First-principles data

- orthorhombic ZnSr$_2$O$_3$ [Imm2, orthorhombic]: r2SCAN meta-GGA volume 15.0 Å³/atom
- HgZn2BeTe4 [I-42m]: r2SCAN+rVV10 volume 28.0 Å³/atom
- tetragonal TaTiSrNaN$_4$ [P4/nmm, tetragonal]: r2SCAN meta-GGA volume 14.8 Å³/atom
- hexagonal Mg$_2$Be$_3$(PO$_4$)$_3$(OH)·6H$_2$O [P6$_3$, hexagonal]: r2SCAN meta-GGA volume 8.6 Å³/atom
- tetragonal ordered In$_{0.5}$Ga$_{0.5}$N [P$\bar{4}$m2, tetragonal]: r2SCAN meta-GGA volume 13.4 Å³/atom
- tetragonal Bi$_2$Sr$_4$O [I4mm, tetragonal]: r2SCAN+rVV10 volume 31.2 Å³/atom
- Ba6Ti3O10(O2)2 [C2/c]: r2SCAN+rVV10 volume 14.4 Å³/atom
- rhombohedral Ta$_2$B$_2$C [R$\bar{3}$m, rhombohedral]: r2SCAN meta-GGA volume 9.9 Å³/atom
- ThSi2 [I41/amd]: r2SCAN meta-GGA volume 20.5 Å³/atom; vs experiment: volume = 20.35 Å³/atom (diffraction)
- Ca3Al [Pm-3m]: r2SCAN meta-GGA volume 31.9 Å³/atom
- LiMgHf2B5 [P-3m1]: r2SCAN meta-GGA volume 11.8 Å³/atom
- orthorhombic Cu$_6$Si [Cmcm, orthorhombic]: r2SCAN meta-GGA volume 11.5 Å³/atom
- orthorhombic VCs$_3$S$_4$ [Pnma, orthorhombic]: r2SCAN meta-GGA volume 34.8 Å³/atom; vs experiment: volume = 33.38 Å³/atom (153 K, diffraction)
- hexagonal Re$_4$TaC$_3$ [P$\bar{6}$m2, hexagonal]: r2SCAN meta-GGA volume 11.5 Å³/atom
- monoclinic Ni(NO$_3$)$_2$·2H$_2$O [P2$_1$/c, monoclinic]: r2SCAN+U+rVV10 volume 9.1 Å³/atom
- trigonal V$_2$Rb$_4$O$_7$ [P$\bar{3}$m1, trigonal]: r2SCAN meta-GGA volume 19.6 Å³/atom
- hexagonal Pt$_3$OsCo$_4$ [P$\bar{6}$m2, hexagonal]: r2SCAN meta-GGA volume 13.2 Å³/atom
- rhombohedral PtNiO$_3$ [R3c, rhombohedral]: r2SCAN+U volume 10.4 Å³/atom
- In2SeS2 [R3m]: r2SCAN meta-GGA volume 26.1 Å³/atom
- kappa-phase W$_4$Hf$_9$S: r2SCAN meta-GGA volume 19.9 Å³/atom
- CsLiO [Cmce]: HSE06 hybrid DFT volume 23.5 Å³/atom
- orthorhombic ordered Ga$_{0.75}$Al$_{0.25}$N [Pmn2$_1$, orthorhombic]: r2SCAN meta-GGA volume 11.1 Å³/atom
- PbMg2ZrO6 [R-3]: r2SCAN meta-GGA volume 11.9 Å³/atom
- tetragonal NiAs$_2$O$_4$ [P4$_2$/mbc, tetragonal]: r2SCAN+U+rVV10 volume 13.5 Å³/atom